Calculated properties

1. BaAg2SiS4 (I222), on the lattice of BaAg2SiSe4: DFT (PBEsol) (remark: without LO-TO splitting) highest zone-center phonon frequency 459 cm⁻¹
2. tetragonal Ag2Rh3Zn (P4/mmm, tetragonal): HSE06 hybrid DFT (remark: doubtful; without LO-TO splitting) highest zone-center phonon frequency 231 cm⁻¹
3. tetragonal AsLiN2 (I-42d, tetragonal): DFT (PBEsol) (remark: without LO-TO splitting) highest zone-center phonon frequency 822 cm⁻¹
4. trigonal Ag2In2MgSr (P-3m1, trigonal), +3% shear strain between [1-100] and [0001]: r2SCAN meta-GGA (remark: without LO-TO splitting) highest zone-center phonon frequency 190 cm⁻¹
5. tetragonal AuHf2Mn (P4/mmm, tetragonal): HSE12s (remark: without LO-TO splitting) highest zone-center phonon frequency 241 cm⁻¹
6. hexagonal lanthanum oxide, -1.5% uniaxial strain along [11-20]: r2SCAN meta-GGA (remark: without LO-TO splitting) highest zone-center phonon frequency 443 cm⁻¹ [measured: unstrained La2O3 (P-3m1): highest zone-centre phonon = 408 cm⁻¹ (single crystal, Raman spectroscopy)]
7. monoclinic AsB4NP2 (Pm, monoclinic): DFT (PBEsol) (remark: without LO-TO splitting) highest zone-center phonon frequency 895 cm⁻¹
8. In2Sb (P63/mmc): DFT (PBEsol) (remark: without LO-TO splitting) highest zone-center phonon frequency 118 cm⁻¹
9. tetragonal Pd2Ti (I4/mmm, tetragonal), +3% uniaxial strain along [100]: EAM (force field) (remark: without LO-TO splitting) highest zone-center phonon frequency 232 cm⁻¹
10. MnFeNiGa (F-43m), at 2.5 GPa: r2SCAN meta-GGA (remark: without LO-TO splitting) highest zone-center phonon frequency 277 cm⁻¹
11. TiAuAl (F-43m): MACE-MPA-0 (machine-learned potential) (remark: without LO-TO splitting) highest zone-center phonon frequency 233 cm⁻¹
12. tetragonal Ag2AlBS4 (I-4, tetragonal), +1.5% biaxial strain in the (001) plane, other dimensions held: r2SCAN meta-GGA (remark: without LO-TO splitting) highest zone-center phonon frequency 582 cm⁻¹
13. tetragonal NiSi2Ti (P4/nmm, tetragonal): HSE06 hybrid DFT (remark: without LO-TO splitting) highest zone-center phonon frequency 385 cm⁻¹
14. tetragonal CuGaSnTe4 (I-4, tetragonal): DFT (PBEsol) (remark: without LO-TO splitting) highest zone-center phonon frequency 201 cm⁻¹
15. cubic CoLa3Sn (Pm-3m, cubic), +1.6% biaxial strain in the (111) plane, other dimensions held: SevenNet-l3i5 (machine-learned potential) (remark: without LO-TO splitting) highest zone-center phonon frequency 145 cm⁻¹
16. monoclinic Al2N4ScY (C2/m, monoclinic): DFT (PBEsol) (remark: without LO-TO splitting) highest zone-center phonon frequency 666 cm⁻¹